## LaZnSb [P4/nmm], compare: mixture
RPBE results
GGA-RPBE atomic volume: 27.38 Å^3/atom
ΔEf (RPBE): -0.595 eV/atom

## LiTl2LuF6 [Fm-3m], compare: mixture
RPBE results
GGA-RPBE atomic volume: 17.52 Å^3/atom
ΔEf (RPBE): -2.826 eV/atom

## TaCoGe [Pnma], compare: structure
RPBE results
GGA-RPBE atomic volume: 14.37 Å^3/atom
ΔEf (RPBE): -0.379 eV/atom

## PtBe5 [F-43m], compare: elements
RPBE results
GGA-RPBE atomic volume: 9.08 Å^3/atom
ΔEf (RPBE): -0.452 eV/atom

## Ti2Ta3Si3 [P6_3/mcm], compare: mixture
RPBE results
GGA-RPBE atomic volume: 15.82 Å^3/atom
ΔEf (RPBE): -0.619 eV/atom
maximum local magnetic moment (RPBE): 0.00 Bohr magnetons

## Ti4O5 [I4/m], compare: mixture
RPBE results
GGA-RPBE atomic volume: 10.45 Å^3/atom
ΔEf (RPBE): -2.497 eV/atom

## K2PtBr4 [P4/mmm], compare: mixture
RPBE results
GGA-RPBE atomic volume: 40.04 Å^3/atom
ΔEf (RPBE): -1.145 eV/atom
measured: formation enthalpy = -923.4 kJ/mol

## B2O3 [Fdd2], compare: structure
RPBE results
GGA-RPBE atomic volume: 14.31 Å^3/atom
ΔEf (RPBE): -2.267 eV/atom
measured: B2O3 (P3121): volume = 9.05 Å³/atom (diffraction); B2O3 (α (hexagonal), P3121): formation enthalpy = -1272.8 kJ/mol (single crystal)

## Cs3NiCl5 [I4/mcm], compare: mixture
RPBE results
GGA-RPBE atomic volume: 41.32 Å^3/atom
ΔEf (RPBE): -1.526 eV/atom

## KLi2Be3P3 [P6_3/mmc], compare: mixture
RPBE results
GGA-RPBE atomic volume: 16.72 Å^3/atom
ΔEf (RPBE): -0.500 eV/atom

## kotulskite (PdTe) [P63/mmc], compare: mixture
RPBE results
GGA-RPBE atomic volume: 22.65 Å^3/atom
ΔEf (RPBE): -0.315 eV/atom
measured: volume = 21.17 Å³/atom (diffraction), formation enthalpy = -0.195 eV/atom (298 K)

## ZrNbGe [I4/mmm], compare: elements
RPBE results
GGA-RPBE atomic volume: 19.10 Å^3/atom
ΔEf (RPBE): -0.679 eV/atom

## CsPbAsO4 [Pnma], compare: structure
RPBE results
GGA-RPBE atomic volume: 21.02 Å^3/atom
ΔEf (RPBE): -1.310 eV/atom

## HP-Bi2O3, compare: structure
RPBE results
GGA-RPBE atomic volume: 19.31 Å^3/atom
ΔEf (RPBE): -1.019 eV/atom
measured: Bi2O3 (P-421c): volume = 16.91 Å³/atom (diffraction); Bi2O3 (monoclinic, P21/c): formation enthalpy = -574 kJ/mol (298 K)

## CuZr3S6 [R-3], compare: mixture
RPBE results
GGA-RPBE atomic volume: 21.37 Å^3/atom
ΔEf (RPBE): -1.294 eV/atom

## CoTiO2(OH)3 [P1], compare: mixture
RPBE results
GGA-RPBE atomic volume: 9.44 Å^3/atom
ΔEf (RPBE): -1.435 eV/atom